Computed values

Formula, Symmetry, System, Theory, Volume [Å³ per atom], lab value
VTaN₂, P6̄m2, at 3 GPa, PET-MAD-S 1.6 (machine-learned potential), 9.7, -
PtTiSi₂, Pmmm, -1.2% uniaxial strain along [010], PET-OMat-S (machine-learned potential), 14.3, -
Cr₂BiInO₆, R3, -, PET-OMat-S (machine-learned potential), 12.5, -
GaInNAs, P3m1, -, GGA-PBEsol, 18.8, -
SnCuO₂, P4mm, at 2 GPa, r2SCAN+rVV10, 14.6, -
ordered W₀.₅Mo₀.₅SSe, Pm, +3% biaxial strain in the (001) plane, rev-vdW-DF2, 20.0, -
cubic K₂SiF₆, Fm3̄m, -, SevenNet-0 (machine-learned potential), 15.7, volume 14.47 Å³/atom (diffraction)
HfSiC₂, P3m1, -, GGA-PBEsol, 12.9, -